Computed values

## monoclinic LaTaO₄
DFT-r2SCAN results
clamped-ion dielectric permittivity ε(∞): 4.73
ionic part of the relative permittivity: 58.5
refractive index n: 2.17
birefringence: 0.051
reflectivity below the band gap: 0.137
high-frequency polarizability α∞: 10.8 Å³ per formula unit
measured: electronic permittivity 4.63 (monoclinic P21/c, ceramic, 300 K, infrared reflectivity fit)

## MnB₄O₇ (Cmcm)
DFT-HSE06 results
clamped-ion dielectric permittivity ε(∞): 3.08
refractive index n: 1.75
birefringence: 0.033
reflectivity below the band gap: 0.075
high-frequency polarizability α∞: 9.17 Å³ per formula unit

## Sr3MoO6 (R-3)
DFT-HSE06 results
clamped-ion dielectric permittivity ε(∞): 3.64
refractive index n: 1.91
birefringence: 0.045
reflectivity below the band gap: 0.097
high-frequency polarizability α∞: 17.8 Å³ per formula unit

## Li₂PtF₆ (P4₂/mnm)
DFT-HSE06 results
clamped-ion dielectric permittivity ε(∞): 2.47
refractive index n: 1.57
birefringence: 0.051
reflectivity below the band gap: 0.049
high-frequency polarizability α∞: 7.65 Å³ per formula unit
measured: refractive index 1.566 (single crystal, least principal value)

## ZnTi(SO₄)₃ (R3c)
DFT-HSE06 results
clamped-ion dielectric permittivity ε(∞): 2.91
refractive index n: 1.71
birefringence: 0.019
reflectivity below the band gap: 0.068
high-frequency polarizability α∞: 21.4 Å³ per formula unit

## CaLaAsSe (R3m)
r2SCAN and r2SCAN+rVV10 results
clamped-ion dielectric permittivity ε(∞): 8.13
ionic part of the relative permittivity: 10.2
refractive index n: 2.85
birefringence: 0.169
reflectivity below the band gap: 0.231
high-frequency polarizability α∞: 18.8 Å³ per formula unit

## NiTiTeO6 (P-31c)
r2SCAN+U and HSE06 results
clamped-ion dielectric permittivity ε(∞): 4.48
ionic part of the relative permittivity: 10.8
refractive index n: 2.12
birefringence: 0.275
reflectivity below the band gap: 0.128
high-frequency polarizability α∞: 12.6 Å³ per formula unit

## C₁₀H₁₀CuN₆O₆ (P1̄)
DFT-HSE06 results
clamped-ion dielectric permittivity ε(∞): 2.69
refractive index n: 1.64
birefringence: 0.240
reflectivity below the band gap: 0.059
high-frequency polarizability α∞: 29.8 Å³ per formula unit